Simulation summary

PBE gives indium aluminum nitride (InAl2N3) (space group Cm) (+0.8% biaxial strain in the (100) plane) a mean atomic volume of 12.4 Å³/atom.
r2SCAN+rVV10 predicts that GeVCSn (space group R3m) (at 8 GPa) (remark: doubtful: the average over energy may be far from the value at the Fermi level itself, and can even change the other way) has a density of states within about 0.2 eV of the Fermi energy of 0.491 states/eV per atom.
LDA predicts that an isolated sheet of BiSnSbTe4 (+3% biaxial strain in its plane) has a strain energy of 13.28 meV atom⁻¹ and a mean in-plane 2D stress (positive = tensile) of 2.905 N/m.
LDA gives magnesium lutetium oxide (MgLu2O4) (space group I4/mmm) (remark: without LO-TO splitting) a highest Γ-point phonon frequency of 960 cm^-1.
PBE+D3(BJ) predicts that molybdenum niobium selenide (MoNbSe4) (space group P-6m2) (at 8 GPa) has a lattice parameter a of 3.258 Å, a lattice parameter c of 11.92 Å, a theoretical density of 7.651 g/cc, a nearest-neighbor distance averaged over all atoms of 2.525 Å, a shortest bond length from Se to its first coordination sphere of 2.506 Å and a longest Se–X distance (X = first-shell neighbor) of 2.544 Å.
SevenNet-l3i5+D3(BJ) (machine-learned potential) gives HfSiC2 (space group R3m) (-1.5% biaxial strain in the (0001) plane) a mean atomic volume of 12.8 Å³/atom.
r2SCAN+rVV10 predicts that HfMoSe4 (space group P-3m1) has a computed E_gap of 0.00 eV.
PBE predicts that CdCuAl4O8 (space group F-43m) (+1% biaxial strain in the (001) plane) has a computed E_gap of 0.00 eV.
r2SCAN predicts that silver sulphide (space group Cmcm) (started as Cmc21) has a theoretical density of 6.708 g/cc, a nearest-neighbor distance averaged over all atoms of 2.442 Å, a lattice parameter a of 4.743 Å, a unit cell dimension b of 6.991 Å, a lattice parameter c of 7.400 Å and a closest interatomic contact involving silver of 2.414 Å. In the lab, Ag2S (α, monoclinic, P21/c) shows a density of 7.3 g/cm³.
rSCAN gives platinum (space group Im-3m) a density of states within about 0.2 eV of the Fermi energy of 0.915 states/eV per atom, a Fermi velocity averaged over the Fermi surface of 7.241 10⁵ m/s and an energy relative to hcp of 25.65 meV atom⁻¹.
r2SCAN predicts that Mg3Zn5Te8 (space group Pmm2) (Pmm2 order with 25% unlike pairs) has a theoretical density of 4.850 g/cc, a nearest-neighbor distance averaged over all atoms of 2.681 Å, a lattice parameter a of 4.406 Å, a unit cell dimension b of 17.77 Å and a lattice parameter c of 6.212 Å.
PBE predicts that niobium ruthenium boride (NbRuB) (space group P-62m) has a theoretical density of 9.188 g/cc, a nearest-neighbor distance averaged over all atoms of 2.363 Å, a lattice parameter a of 6.304 Å, a lattice parameter c of 3.226 Å and a mean bond length between the Ru site and its 12 nearest neighbours of 2.599 Å.
r2SCAN predicts that lead zirconium tin oxide (Pb2ZrSnO6) (space group Pmm2) (on the lattice of Pb2TiSnO6) has a hole conductivity effective mass (directional harmonic mean) of 0.565 m_0.
PET-MAD-S 1.6 (machine-learned potential) gives tungsten molybdenum silicide (WMo2Si6) (space group C222) (-4.5% biaxial strain in the (001) plane, other dimensions held) a strain energy of 88.38 meV atom⁻¹ and an average in-plane stress (σ_xx + σ_yy)/2 (tensile > 0) of -27.81 GPa.
PBE+D3(BJ) gives SnCl4 (space group P2/c) a computed E_gap of 2.33 eV.
WC predicts that L10 FePd (space group P4/mmm) (at 10 GPa) has a total magnetic moment per atom of 1.61 Bohr magnetons per atom. Experiment gives FePd (alloy, Fm-3m) at ambient pressure a saturation moment per atom of 1.685 μB (magnetic induction).
PBE predicts that ordered Sn0.5Ge0.5 (space group P6_3mc) (remark: doubtful: it includes the strain energy of another functional's geometry) has an E − E(I-4m2) of -122.5 meV atom⁻¹.
SevenNet-0 (machine-learned potential) gives CoNi3Si8 (space group Pm-3m) (+1.6% biaxial strain in the (110) plane) a strain energy of 2.615 meV atom⁻¹ and an average in-plane stress (σ_xx + σ_yy)/2 (tensile > 0) of 2.004 GPa.
GFN1-xTB (tight binding) gives cobalt palladium silicide (Co3PdSi4) (space group R3) (at 4 GPa) a mean atomic volume of 12.0 Å³/atom.
r2SCAN predicts that V2Hf2CN3 (space group C2/m) has a shortest bond length from V to its first coordination sphere of 2.006 Å and a longest V–X distance (X = first-shell neighbor) of 2.339 Å.
r2SCAN predicts that 4H-SiC (space group P63mc) (-0.8% biaxial strain in the (0001) plane) has a mean atomic volume of 10.2 Å³/atom. Experimentally, unstrained SiC (R3m) has a volume of 10.35 Å³/atom (diffraction).
GFN1-xTB (tight binding) gives gallium aluminum arsenide (Ga2AlAs3) (space group Imm2) (-1% biaxial strain in the (001) plane) (remark: without LO-TO splitting) a highest Γ-point phonon frequency of 332 cm^-1.
HSE06@PBE predicts that trigonal potassium fluorogermanate (+0.5% uniaxial strain along [0001]) has a computed E_gap of 8.45 eV.
rev-vdW-DF2 gives carbon (space group R-3m) (started as R-3m (form 1)) an E − E(P63/mmc) of 3.92 meV atom⁻¹.
LDA predicts that ZnSnSSe (space group P-6m2) has a computed E_gap of 0.64 eV.
LDA predicts that intermetallic TiMo (space group Cmmm) (+1% uniaxial strain along [010]) has a density of states within about 0.2 eV of the Fermi energy of 1.066 states/eV per atom, a Fermi velocity averaged over the Fermi surface of 4.909 10⁵ m/s, a strain energy of 0.135 meV atom⁻¹ and a uniaxial normal stress (compression negative) of 1.604 GPa.
SevenNet-l3i5 (machine-learned potential) predicts that Sb2TaOsO8 (space group I-4) has a lowest optical-branch frequency at the BZ center (negative for an imaginary mode) of -93.67 cm^-1.
r2SCAN predicts that ordered PbSe0.5Te0.5 (space group R-3m) (at 1 GPa) has a computed E_gap of 0.66 eV. Experiment gives PbSe0.5Te0.5 (alloy, Fm-3m) at ambient pressure a band gap of 0.3 eV (300 K, optical gap).
PW91 gives intermetallic ZrAlFe4 (space group Pmma) (spins ferromagnetic) (remark: doubtful: it includes the strain energy of another functional's geometry) an E_form of -0.26 eV/atom.
PBE gives Zr2HfSi3C6 (space group P31m) a mean atomic volume of 13.4 Å³/atom.
WC predicts that HfZrO4 (space group Pc) has a computed minimum direct band gap of 4.181 eV.
PBE gives Co3RuGeSi3 (space group R3) a density of states within about 0.2 eV of the Fermi energy of 0.561 states/eV per atom, a spin polarisation near the Fermi level of -50.47 % and a largest single-site spin moment (m_max) of 0.294 Bohr magnetons.